First-principles data

- Rh4PbAs (space group R-3m): PET-OMat-S (machine-learned potential) bulk modulus 150 GPa
- Bi2SSeTe, sheet, in-plane strain: +1.5%, biaxial: PBE+D3(BJ) (remark: doubtful) ionization energy 5.98 eV
- antifluorite Mg2Sn (space group Fm-3m): DFT (PBEsol) lattice constant a 6.742 Å, density 3.627 g/cm³, mean distance to the nearest neighbour 2.919 Å, shortest distance from Sn to its first shell of neighbours 2.919 Å, longest distance from Sn to its first shell of neighbours 2.919 Å; vs measured: a = 6.75 Å (300 K), density = 3.592 g/cm³
- Pt3Ni2Ge2Si3 (space group Cmmm): PBE+D3(BJ) density of states within about 0.2 eV of the Fermi level 0.407 states/eV per atom
- YGa2N3 (space group No. 156): r2SCAN meta-GGA volume 13.5 Å³ per atom
- Hf2Ti3O10 (space group R-3m): DFT (PBE) volume 10.0 Å³ per atom
- YHfCu2Si4 (space group P4mm): PET-MAD-S 1.6 (machine-learned potential) bulk modulus 112 GPa
- LiAgP2S6 (space group No. 5): DFT (PBEsol) (remark: doubtful) hole mass (harmonic mean over directions) 0.976 m_e
- SrMgAgN (space group No. 216): PET-OMat-S (machine-learned potential) volume 19.8 Å³ per atom
- NiPt (space group No. 166): DFT (PBEsol) volume 13.0 Å³ per atom
- gallium(III) nitride (space group No. 194): DFT-LDA volume 15.0 Å³ per atom; vs measured: GaN (P63mc): volume = 11.52 Å³/atom (diffraction)
- Mn2Co3Ni3 (space group No. 25), [100]–[001] shear strain: +2.25%: MEAM (force field) energy relative to the unstrained cell 1.565 meV/atom, shear stress 1.982 GPa
- defect chalcopyrite mercury selenogallate, -2% isotropic strain within the (001) plane: r2SCAN meta-GGA volume 25.7 Å³ per atom
- GeSnO4 (space group Cmmm), -1.5% uniaxial strain along [010]: DFT-LDA energy relative to the unstrained cell 3.339 meV/atom, uniaxial stress, positive in tension -6.910 GPa
- ordered In0.25Al0.75N (space group No. 8), under uniaxial strain of +0.5% in the [001] direction: DFT (PBEsol) lattice constant a 11.78 Å, lattice constant b 3.201 Å, lattice constant c 5.602 Å, density 4.482 g/cm³, mean distance to the nearest neighbour 1.921 Å, shortest distance from N to its first shell of neighbours 1.862 Å
- ordered Ga0.5In0.5Bi (space group No. 156): DFT (PBE) volume 36.7 Å³ per atom
- beta-YDS: SCAN (remark: doubtful) hole mass (harmonic mean over directions) 2.485 m_e
- TiPtSiGe (space group No. 26), +3% isotropic strain within the (001) plane: DFT (PBE) volume 16.7 Å³ per atom
- BaAu2Se2 (space group No. 139): DFT (PBEsol) elastic constant C44 11.36 GPa, Poisson's ratio (Hill average) 0.388, longitudinal speed of sound in a polycrystal 3.022 km/s, transverse speed of sound in a polycrystal 1.294 km/s, elastic Debye temperature 152.2 K
- TaSiC2 (space group P3m1): r2SCAN meta-GGA density of states within about 0.2 eV of the Fermi level 0.499 states/eV per atom, mean Fermi velocity 3.228 10⁵ m/s
- Cd3Zn3S5Se (space group No. 8): DFT (PBEsol) lattice constant a 19.69 Å, lattice constant b 3.969 Å, lattice constant c 6.909 Å, density 4.787 g/cm³, mean distance to the nearest neighbour 2.380 Å, β of the conventional cell 96.79 °
- GaSBr (space group No. 59), under uniaxial strain of -3.6% in the [010] direction: HSE06@PBE computed band gap 2.10 eV
- Si2GeO6 (space group No. 5): vdW-DF2 volume 13.2 Å³ per atom
- Ru2Pt (space group No. 164): DFT (PBE) density of states within about 0.2 eV of the Fermi level 1.061 states/eV per atom, mean Fermi velocity 5.107 10⁵ m/s, Drude plasma energy (mean over directions) 7.845 eV, Drude plasma energy (in the basal plane) 8.617 eV, resistivity times mean free path, ρλ (mean over directions) 4.739 10⁻¹⁶ Ω m², resistivity times mean free path, ρλ (in the basal plane) 3.904 10⁻¹⁶ Ω m²